r2SCAN+rVV10 run on Ru2W (P21/m) finished: volume per atom = 14.2 Å^3/atom
r2SCAN+rVV10 run on Mn3AgCl8 (C2/m) finished: volume per atom = 22.6 Å^3/atom
r2SCAN+U run on Ti2MnZnO6 (R3) (remark: without LO-TO splitting) finished: top zone-centre optical mode = 691 cm⁻¹
r²SCAN run on AcAsO (Cmcm) finished: volumetric mass density = 7.93 g/cm³, E_compound − E_competing phases = -115 meV/atom, atomisation energy per atom = 5.60 eV atom⁻¹, DOS at the Fermi level = 0.18 per eV per atom
r²SCAN run on (100) InSc surface (P4/mmm) finished: E_surf = 1.29 J/m^2
G₀W₀@r2SCAN (with r2SCAN's spin-orbit coupling added) run on Hf2Ba3O7 (I4/mmm) finished: computed direct QP gap (G₀W₀+SOC) = 5.74 eV, computed ΔE_g (direct minus fundamental, SOC-corrected G0W0) = 0.09 eV
HSE06 run on Al2MgS4 (Cccm) finished: computed smallest direct band-gap energy E_g,dir = 3.55 eV [measured: Al2MgS4 (Pnma): band gap = 4.14 eV (single crystal, 300 K, optical energy gap)]
r²SCAN run on (100) Fe3Se4S2 surface (Pm), no spin (remark: may be polar) finished: E_surf = 0.93 J/m^2
Eliashberg theory (on r2SCAN's linear response, with PBEsol's spin-orbit correction) run on 1T-RhTe2 (P-3m1) finished: γ (r2SCAN, with SOC correction if any) = 7.04 mJ/(mol K²), superconducting transition temperature from anisotropic Eliashberg theory in r2SCAN, including any correction for spin-orbit coupling = 3.0 K, EPC constant λ = 0.74, isotropic Eliashberg T_c (r2SCAN, SOC-corrected where applicable) = 2.9 K, spread of the SC gap Δ(k) over the FS (r2SCAN, incl. any SOC correction) = 38 %, clean-limit λ_L (r2SCAN, SOC-corrected where applicable) = 56 nm
DD-r2SCANH with spin-orbit coupling run on Bi2GeO5 (Cmc21) finished: computed band-gap energy = 4.14 eV [measured: Bi2GeO5 (orthorhombic, Cmc21): optical gap = 3.35 eV (powder, nanostructure, from absorption edge near 370 nm, nanosheet microflowers, UV-vis diffuse reflectance)]
HSE06 run on Sr3LiSbO6 (R-3c) finished: computed smallest direct band-gap energy E_g,dir = 5.47 eV
r2SCAN+rVV10 run on BeCd3Se4 (P-43m) finished: formation energy from the elements = -0.74 eV atom⁻¹